Simulation summary

Crystal; Symmetry; Case; Theory; Remark; Calculated bandgap energy [eV]; experiment
CsIO3; R3m; on the r2SCAN structure; LC-ωPBE; -; 9.44; band gap = 4.2 eV (powder)
RbClO₃ (rubidium chlorate); R3m, #160; -; r²SCANh; -; 6.66; -
K₂O₂ (potassium peroxide); Cmce, #64; -; DFT-PBEsol; -; 2.50; -
Cu2MgSiS4; Pmn21; on the r2SCAN structure; CAM-B3LYP; -; 5.97; band gap = 3.2 eV (powder, UV/Vis/NIR diffuse reflectance)
kesterite-type CZGS; -; with r2SCAN cell and atomic positions; r²SCAN0; -; 2.81; band gap = 2.07 eV (300 K, optical transmission)
chalcopyrite ZnGeAs2; I-42d; on the r2SCAN structure; G0W0@r²SCAN; -; 1.05; band gap = 1.15 eV (chalcopyrite, 300 K)
NbF₅ (niobium pentafluoride); C2/m, #12; -; DFT-HSE06; it relaxed far from the starting structure; 7.19; -
SrGeO₃ (strontium germanate); Pm-3m, #221; -; r²SCAN0; -; 3.58; band gap = 2.7 eV (cubic perovskite)